Computed values

PBE predicts that antiperovskite Fe3PdN (-2.4% (001) biaxial strain) has a cell volume per atom of 11.2 Å3/atom.
PET-OMat-S (machine-learned potential) gives intermetallic Ni2In3 [P-3m1] (+1% (0001) biaxial strain) a lowest q = 0 optical phonon frequency ν_opt (minus sign if imaginary) of 98.05 1/cm.
PBE predicts that sodium chromium selenide (NaCrSe2) [C2/m] (at a pressure of 1 GPa) (remark: not the ground state) has a magnetic moment per atom of 0.00 μB per atom. When NaCrSe2 (R-3m) at ambient pressure is measured, the saturation moment per atom is 0.75 μB (single crystal, in a saturating field, 2 K, SQUID magnetometry).
PBEsol predicts that intermetallic LaAuAl3 [I4mm] has a length of lattice vector a of 4.339 angstrom, a lattice parameter c of 10.85 angstrom, a calculated density of 6.774 g/cc, an avg. NN distance r_NN of 2.656 angstrom, a shortest La–neighbor distance in the first coordination shell of 3.225 angstrom and a longest La–neighbour distance in the first coordination sphere of 3.935 angstrom. When LaAuAl3 (I4mm) is measured, a = 4.366 Å (295 K).
PET-OMat-S (machine-learned potential) predicts that lanthanum yttrium aluminum oxide (LaYAl2O6) [I-42m] (biaxially strained by +2.4% in the (001) plane, cell otherwise fixed) has a strain-induced change in total energy of 14.71 meV per atom and a mean in-plane stress σ_∥ (positive = tensile) of 8.555 GPa.
PBEsol predicts that intermetallic FeRh2Pd [P4mm] has a N(E) within ~0.2 eV of E_F of 1.452 states/eV per atom, an average electron speed at the Fermi level of 2.653 10⁵ m/s, a spin polarization near the Fermi level of -6.20 % and a largest single-site spin moment (m_max) of 2.920 μ_B.
LDA predicts that zirconium tantalum niobium nitride (ZrTaNb4N6) [P3m1] (remark: doubtful: it includes the strain energy of another functional's geometry) has a formation energy per atom of -1.59 eV atom⁻¹.
EAM (force field) predicts that dhcp Al [P63/mmc] (+3% biaxial strain in the (0001) plane) has a lowest q = 0 optical phonon frequency ν_opt (minus sign if imaginary) of 69.91 1/cm.
PBEsol predicts that ordered In0.5Sc0.5N [P3m1] (under uniaxial strain of +1% in the [1-100] direction) (remark: without LO-TO splitting) has a highest phonon wavenumber at q = 0 (without LO–TO splitting) of 557 1/cm.
GFN1-xTB (tight binding) gives SnSi6Ge7 [R3] (-0.8% (0001) biaxial strain) a cell volume per atom of 23.4 Å3/atom.
PET-OMat-S (machine-learned potential) gives tantalum vanadium nitride (TaV3N4) [R-3m] a formation energy per atom of -1.00 eV atom⁻¹.
rev-vdW-DF2 gives Re4Se3Te5 [Pm] a N(E) within ~0.4 eV of E_F of 0.543 states/eV per atom.
PBE gives Ce2ZrO6 [Immm] (+1.5% biaxial strain in the (100) plane, other dimensions held) (remark: doubtful) a m_h* (harmonic average over directions) of 1.637 m_e.
LDA predicts that CoNi3GeSi3 [Pm] (+3% biaxial strain in the (010) plane) has a cell volume per atom of 11.8 Å3/atom.
HSE03 predicts that PtPdSe4 [P21/c] has a calculated E_gap of 0.67 eV.
LDA predicts that K2CdSiSe4 [I-4] (under uniaxial strain of +1% in the [110] direction) has a calculated E_g^dir of 1.775 eV.